DFT results

Q: What does DFT (r2SCAN) give for double perovskite barium indium tantalate (remark: without LO-TO splitting)?
A: The highest phonon wavenumber at q = 0 (without LO–TO splitting) is 817 1/cm.

Task: estimate the r2SCAN+rVV10 result for LaCr2Si2C (space group P4/mmm) ([001] axis strained uniaxially by -0.5%).
Answer: cell volume per atom 14.3 Å³/atom

Task: estimate the DFT (r2SCAN) result for CuSiAsS (space group R3m).
Answer: cell volume per atom 19.0 Å³/atom

Q: What does DFT (r2SCAN) give for hafnium indium carbide (space group R3m) (remark: without LO-TO splitting)?
A: The highest phonon wavenumber at q = 0 (without LO–TO splitting) is 600 1/cm.

Q: What does PBEsol+D3 give for InAlN2 (space group P-4m2) (at 3 GPa)?
A: The cell volume per atom is 12.5 Å³/atom.

Task: estimate the OFR2 result for InGaSb2 (space group P4/nmm) (remark: doubtful: it includes the strain energy of another functional's geometry).
Answer: formation energy 0.02 eV atom⁻¹

Q: What does hybrid DFT (HSE06) give for RbAlPH (space group P6_3mc) (under biaxial strain of +1.5% in the (0001) plane)?
A: The cell volume per atom is 22.2 Å³/atom.

Task: estimate the PET-OMAD-S (machine-learned potential) result for Pd2In (space group R3m).
Answer: elastic constant C44 59.21 GPa, Poisson's ratio (Voigt–Reuss–Hill average) 0.370, longitudinal sound speed in the polycrystalline material 4.052 km s⁻¹, polycrystalline transverse sound velocity 1.839 km s⁻¹ and θD from the mean sound velocity 241.3 K

In experiments on unstrained ZnSnP2 (I-42d), the thermal conductivity is 4.2 W/(m K) (polycrystal, 300 K, flash thermal diffusivity).
Task: estimate the DFT (PBEsol) result for chalcopyrite zinc tin diphosphide (under biaxial strain of +0.8% in the (100) plane).
Answer: min. optical phonon freq. at Γ (imag. as negative) 80.29 1/cm, orientation-averaged phonon thermal conductivity at 300 K 37.61 W/(m·K), phonon thermal conductivity perpendicular to the c-axis at 300 K 36.86 W/(m·K), c-axis lattice thermal conductivity at 300 K 39.10 W/(m·K) and isotopically pure lattice thermal conductivity κ_pure at 300 K, averaged over x, y and z 43.21 W/(m·K)

Q: What does DFT (r2SCAN) give for Mo3Rh2Pt (space group P4/mmm) (using the V3Rh2Pt cell parameters)?
A: The ρph(300 K) in the ab plane is 8.694 μΩ cm, the phonon resistivity ρph parallel to c at T = 300 K is 12.68 μΩ cm, the total EPC strength λ is 0.292 and the conduction-electron mean free path at 300 K is 14.13 nm.

Q: What does DFT (LDA) give for zinc-blende SiGe?
A: The computed minimum direct energy gap is 1.714 eV.

Task: estimate the DFT (r2SCAN) result for CaAgCuSi2 (space group I-4m2).
Answer: min. optical phonon freq. at Γ (imag. as negative) 105.0 1/cm

Q: What does DFT (r2SCAN) give for rhenium(VI) oxide (space group P4/mmm)?
A: The near-Fermi-level density of states (DOS, window half-width ≈ 0.4 eV) is 0.213 states/eV per atom and the relative energy E_rel (reference: Pm-3m structure) is -3.19 meV/atom.

Q: What does optB88-vdW give for copper indium oxide (space group Pna2_1) (remark: doubtful: it includes the strain energy of another functional's geometry)?
A: The formation energy is -1.09 eV atom⁻¹.

Q: What does hybrid DFT (HSE06) give for Lu3SeS2 (space group P-3m1)?
A: The cell volume per atom is 20.4 Å³/atom.

Q: What does DFT (PBEsol) give for Gd2Co2SiGe5 (space group Amm2)?
A: The net magnetization is 1.37 μ_B/atom.

Q: What does PBEsol+D3 give for Ba2LaAsO6 (space group C2/m)?
A: The hole conductivity effective mass (directional harmonic mean) is 1.663 m_0.

Q: What does PET-OMat-S (machine-learned potential) give for In3Al4P6As (space group R3m)?
A: The formation energy is -0.42 eV atom⁻¹.

Q: What does HISS give for Ta2AsP (space group Pmc2_1)?
A: The near-Fermi-level density of states (DOS, window half-width ≈ 0.2 eV) is 0.286 states/eV per atom.

Q: What does DFT (PBEsol) give for AlScN2 (space group C2/m)?
A: The formation energy is -1.58 eV atom⁻¹.

Task: estimate the SevenNet-0 (machine-learned potential) result for MgSnP2O8 (space group C2/m) (-0.5% biaxial strain in the (100) plane).
Answer: strain-induced change in total energy 0.333 meV/atom and avg. in-plane stress (+ = tension) -0.906 GPa

Q: What does DFT (PBEsol) give for Zr2VC3 (space group Immm)?
A: The longitudinal sound speed in the polycrystalline material is 8.620 km s⁻¹, the polycrystalline transverse sound velocity is 5.169 km s⁻¹ and the θD from the mean sound velocity is 756.2 K.

Task: estimate the DFT (r2SCAN) result for AgTl2GaF6 (space group P-3m1).
Answer: cell volume per atom 18.3 Å³/atom

Q: What does r2SCAN+SOC give for InB3N2Sb2 (space group P-4m2)?
A: The near-Fermi-level density of states (DOS, window half-width ≈ 0.2 eV) is 0.135 states/eV per atom.